1. CsK2Cl3 (P-3m1): AM05 theoretical VBM–CBM gap 5.00 eV
2. silicon(IV) fluoride (Fdd2, #43): PBE0 theoretical VBM–CBM gap 10.79 eV
3. Sn2Ni5 (P4/mmm, #123), constrained to the Pt5Sn2 lattice: HSE06 theoretical VBM–CBM gap 0.00 eV
4. PbNb5 (Cmmm, #65), biaxial ε_∥ = -1%, (010) plane: HSE06 theoretical VBM–CBM gap 0.00 eV
5. Pb5S4Se (I4/m, #87): HSE06 theoretical VBM–CBM gap 0.71 eV
6. SnSi2 (Pmna, #53), +1% strain applied along the [010] axis: r²SCAN theoretical VBM–CBM gap 0.00 eV
7. AlInSb2 (R3m, #160), biaxial ε_∥ = -2%, (0001) plane: mBJ theoretical VBM–CBM gap 1.00 eV
8. C2N2Te2 (P212121, #19), P = 1 GPa: RS-DDH theoretical VBM–CBM gap 3.60 eV
9. NiPtCo6 (C2/m, #12), +2.4% strain applied along the [100] axis: HSE06 theoretical VBM–CBM gap 0.00 eV
10. ZnCaPbS3 (Cmcm, #63): GLLB-SC theoretical VBM–CBM gap 3.51 eV
11. Al2RuTi (F-43m, #216), biaxial ε_∥ = +1.5%, (111) plane: QSGW theoretical VBM–CBM gap 0.63 eV
12. Sn4NbS6Se4 (P3m1, #156), applied [11-20]–[1-100] shear of +2.4%: LDA theoretical VBM–CBM gap 0.00 eV
13. Y2C3N6 (R-3c, #167), biaxial ε_∥ = +2.4%, (0001) plane: MS-PBEl theoretical VBM–CBM gap 4.40 eV
14. C6H6N2O2Te (P-1, #2), biaxial ε_∥ = +2%, (001) plane: DD-r2SCANH theoretical VBM–CBM gap 4.28 eV
15. HfMgN2 (P3m1, #156), (11-20) biaxial strain, ε_∥ = -1.5%, ε_⊥ = 0: r2SCANh theoretical VBM–CBM gap 3.47 eV
16. BeCP2 (I-42d): evGW0@PBEsol theoretical VBM–CBM gap 1.78 eV
17. SrCa2NP (P4/mmm): HSEsol theoretical VBM–CBM gap 1.12 eV
18. SnTa2S4Se2 (P3m1, #156): LDA theoretical VBM–CBM gap 0.00 eV
19. InCuSeS (Cc, #9): HSE06 theoretical VBM–CBM gap 1.03 eV [measured: InCuSeS (alloy, I-42d): band gap = 1.2 eV]
20. Pt2ZrSi2 (I4/mmm, #139): HSE06 theoretical VBM–CBM gap 0.00 eV
21. BiAs3Se6 (P21/m, #11), biaxial ε_∥ = +1.5%, (001) plane: GW (G0W0@r2SCAN) theoretical VBM–CBM gap 0.92 eV
22. hafnium trisulphide (P21/m, #11): HSE06+D3 theoretical VBM–CBM gap 1.93 eV [measured: optical gap = 2.8 eV (ZrSe3 type, optical absorption)]
23. Sn3Sr4O10 (I4/mmm, #139), biaxial ε_∥ = +1.6%, (100) plane: HSE06 theoretical VBM–CBM gap 3.28 eV
24. Sr4PbO5 (C2/m, #12), constrained to the BaSr4O5 lattice: HSE06 theoretical VBM–CBM gap 3.91 eV
25. In7Te10 (R32), at 3 GPa: GW (G0W0@r2SCAN) theoretical VBM–CBM gap 1.74 eV
26. Cr2Y2Si3 (C2/m, #12): HSE06 theoretical VBM–CBM gap 0.00 eV
27. PdSi2 (C2/m, #12): HSE06 theoretical VBM–CBM gap 0.00 eV
28. CaNaClBr2 (Cmcm, #63): PBE0 theoretical VBM–CBM gap 6.25 eV
29. CdBH5 (C2/c, #15), biaxial ε_∥ = -1.5%, (001) plane: DD-PBE0 theoretical VBM–CBM gap 4.25 eV
30. VMoPd8 (P4/m): HSEsol theoretical VBM–CBM gap 0.00 eV
31. Al7PAs2Sb4 (R3m), at 4 GPa: GW (G0W0@PBEsol) theoretical VBM–CBM gap 1.14 eV
32. SnZn4Au5 (P4/mmm, #123): LAK theoretical VBM–CBM gap 0.00 eV